heazlewoodite (Ni$_3$S$_2$) was studied in MACE-MPA-0 (a learned potential that was trained on PBE), at its own relaxed structure and not DFT's, where its volume equals 13.4 Å³ per atom. In the lab, it shows a volume of 13.50 Å³/atom (diffraction).
rutile ZnF2 in P42/mnm was studied in r2SCAN+D4, where its elastic constant C33 equals 208 GPa, its elastic constant C44 equals 38.3 GPa and its elastic constant C66 equals 87.8 GPa. When it is measured, the C33 is 192.2 GPa, the C44 is 39.5 GPa and the C66 is 80.7 GPa.
Within vdW-DF2, diopside (CaMgSi2O6) in C2/c is found to have an elastic constant C33 of 253 GPa, an elastic constant C44 of 77.3 GPa and an elastic constant C66 of 67.1 GPa.
Co$_3$S$_4$ in No. 227 was studied in B3LYP, where its calculated band gap equals 2.10 eV.
Within LAK, Sr$_2$Si$_5$N$_8$ in No. 31 is found to have a volume of 12.2 Å³ per atom.
Within BLYP, GdAg$_2$ in No. 139 is found to have a spin moment of Gd of 6.94 μB.
Within HSEsol, PtSe$_2$ in No. 164 is found to have a volume of 21.2 Å³ per atom. Measurements on it find a volume of 20.18 Å³/atom (diffraction).
rocksalt EuS in No. 225 was studied in HSEsol, where its Debye temperature equals 286 K. When it is measured, the Debye temperature is 276 K (NaCl type, from elastic constants).